{"formula": "W6AgSe8", "sg": "R-3", "xc": "LAK", "DOS near EF (about ±0.4 eV) [states/eV per atom]": 0.508}
{"formula": "GaCoLaSi", "sg": "Cmcm", "case": "on the lattice of LaPtGaSi", "xc": "HSE06", "DOS near EF (about ±0.2 eV) [states/eV per atom]": 0.633}
{"formula": "AlNd2NO3", "sg": "I4mm", "xc": "PBEsol", "a [Å]": 3.676, "unit cell dimension c [Å]": 12.30, "mass per unit volume [g/cc]": 7.543, "average nearest-neighbour interatomic distance [Å]": 2.036, "experiment": "a = 3.703, c = 12.545 Å (295 K, synchrotron X-ray and neutron powder diffraction), density 7.23 g/cm³ (tetragonal, X-ray density from lattice parameters)"}
{"formula": "Mg8SnSi3O16", "sg": "Pm", "xc": "rigid-ion Morse (force field)", "remark": "without LO-TO splitting", "highest-frequency Γ mode without LO–TO splitting [1/cm]": 896}
{"formula": "Ta4RhAl", "sg": "I422", "xc": "r2SCAN", "incompressibility [GPa]": 210}
{"formula": "IrCo3Cu4Te8", "sg": "R-3m", "xc": "r2SCAN", "mean atomic volume [Å³/atom]": 24.4}
{"formula": "InTiF6", "sg": "R-3", "xc": "PBEsol", "incompressibility [GPa]": 20}
{"formula": "BeCaSrP2", "sg": "Cmc2_1", "xc": "r2SCAN", "mh* (harmonic average over directions) [m₀]": 0.422}
{"formula": "Hf3InC", "sg": "Cmcm", "xc": "PET-OMat-S (machine-learned potential)", "mean atomic volume [Å³/atom]": 18.5}
{"formula": "SnSi2", "sg": "I4/mmm", "xc": "PBEsol", "mass per unit volume [g/cc]": 5.128, "average nearest-neighbour interatomic distance [Å]": 2.667, "a [Å]": 3.335, "unit cell dimension c [Å]": 10.18, "shortest interatomic distance involving Sn [Å]": 2.978}
{"formula": "Cu2HgSiS4", "sg": "I-42m", "xc": "r²SCANh", "calculated bandgap energy [eV]": 1.40}
{"formula": "CoNb3Zr", "sg": "R3m", "xc": "LDA", "calculated bandgap energy [eV]": 0.00}
{"formula": "RuRbO3", "sg": "R-3m", "case": "on the lattice of KRuO3", "xc": "PBEsol", "DOS near EF (about ±0.2 eV) [states/eV per atom]": 0.465}
{"formula": "HfO2", "sg": "Pbcn", "case": "+1.5% uniaxial strain along [001], other dimensions held", "xc": "DD-RSH-CAM", "calculated min. direct gap [eV]": 7.478, "experiment": "unstrained HfO2 (phase not stated): smallest direct gap 5.9 eV"}
{"formula": "HgPb3SSe3", "sg": "Pm", "case": "on the lattice of Cd3HgSSe3", "xc": "M06-HF", "onset energy of strong light absorption (abs. coeff. 10/μm) [eV]": 6.058, "reflectivity at 589 nm [%]": 17.84, "refractive index n (λ = 589 nm)": 2.462, "extinction coefficient at 589 nm": 0.000, "refractive index n (λ = 193 nm)": 3.597, "extinction coefficient at 193 nm": 0.287}
{"formula": "Mn8Ge", "sg": "I4/mmm", "xc": "BEEF-vdW", "calculated bandgap energy [eV]": 0.00}